Simulation summary

compound & space group & functional & result & experiment \\
\hline
PtCa$_{2}$O$_{4}$ & #74 & r2SCAN shifted to the HSE06 gap & refractive index at long wavelengths 2.08; electronic permittivity 4.32; refractive index at 589 nm 2.15; birefringence at long wavelengths 0.204; birefringence at 589 nm 0.231; Abbe number 19 & - \\
TaNpNa$_{2}$N$_{4}$ & #10 & r2SCAN shifted to the HSE06 gap & refractive index at long wavelengths 2.71; electronic permittivity 7.32; refractive index at 589 nm 3.12; birefringence at long wavelengths 0.777; birefringence at 589 nm 1.421; onset of direct absorption at 1 per μm 2.29 eV & - \\
Y$_{13}$Lu$_{3}$O$_{24}$ & #1 & r2SCAN shifted to the HSE06 gap & refractive index at long wavelengths 1.89; electronic permittivity 3.58; refractive index at 589 nm 1.92; birefringence at long wavelengths 0.001; birefringence at 589 nm 0.001; Abbe number 46 & - \\
r-BN & R3m & r2SCAN+rVV10 shifted to the HSE06 gap & refractive index at long wavelengths 1.94; electronic permittivity 3.76; refractive index at 589 nm 1.98; birefringence at long wavelengths 0.369; birefringence at 589 nm 0.399; Abbe number 35 & BN (cubic, F-43m): refractive index 2.12; BN (hexagonal layered (hBN), P63/mmc): size of the birefringence 0.9 (single crystal, at 250 nm, optically negative, imaging spectroscopic ellipsometry); BN (zincblende, F-43m): electronic permittivity 4.46 (300 K) \\
BeNaKF$_{4}$ & #11 & r2SCAN shifted to the HSE06 gap & refractive index at long wavelengths 1.36; electronic permittivity 1.86; refractive index at 589 nm 1.37; birefringence at long wavelengths 0.005; birefringence at 589 nm 0.005; Abbe number 130 & - \\
Sn2O(C4O4)·H2O & C2/m & r2SCAN+rVV10 shifted to the HSE06 gap & refractive index at long wavelengths 2.06; electronic permittivity 4.24; refractive index at 589 nm 2.16; birefringence at long wavelengths 0.356; birefringence at 589 nm 0.424; Abbe number 13 & - \\
GaAuRb$_{2}$H$_{6}$ & #8 & r2SCAN shifted to the HSE06 gap & refractive index at long wavelengths 1.78; electronic permittivity 3.17; refractive index at 589 nm 1.83; birefringence at long wavelengths 0.015; birefringence at 589 nm 0.009; Abbe number 22 & - \\
HgInPSe & R3m & r2SCAN+rVV10 shifted to the HSE06 gap & refractive index at long wavelengths 3.16; electronic permittivity 9.97; refractive index at 589 nm 3.34; birefringence at long wavelengths 0.088; birefringence at 589 nm 0.192; onset of direct absorption at 1 per μm 0.69 eV & - \\